Simulation summary

At the OFR2 level, LaRh2Si2N [I4/mmm] (+4.5% biaxial strain in the (100) plane) shows an atomic volume of 16 A^3/atom. At the mBEEF level, CdBe3SeTe3 [Amm2] shows an atomic volume of 24 A^3/atom. At the HSE06+D3(BJ) level, Hf4N4AtBr3 [Fmm2] shows an atomic volume of 22 A^3/atom. According to LDA, LiO2Cl [Cmcm] (at 3 GPa) has an atomic volume of 11 A^3/atom. In the lab, LiO2Cl (P42/ncm) at ambient pressure shows a volume of 14.35 Å³/atom (293 K, diffraction). According to PET-OMAD-S (machine-learned potential), CuAl6Ge2 [P-62m] has an atomic volume of 16 A^3/atom. According to HSE06, Ti3Mo [Cmcm] has an atomic volume of 16 A^3/atom. According to LDA, spinel magnesium indium oxide [Fd-3m] has an atomic volume of 13 A^3/atom. According to SCAN+rVV10, Zr3TaC4 [Cmmm] has an atomic volume of 12 A^3/atom. At the Stillinger-Weber (force field) level, ordered CdS0.75Se0.125Te0.125 [R3m] (+1% uniaxial strain along [0001]) shows an atomic volume of 26 A^3/atom. At the vdW-DF-cx level, Cs2NaGaF6 [Fm-3m] shows an atomic volume of 16 A^3/atom. According to PET-OMat-S+D3(BJ) (machine-learned potential), ordered Mg0.5Cd0.5S [P-4m2] (-1.2% biaxial strain in the (001) plane) has an atomic volume of 24 A^3/atom. At the PET-OMat-S (machine-learned potential) level, KNa2Bi [Fm-3m] shows an atomic volume of 32 A^3/atom.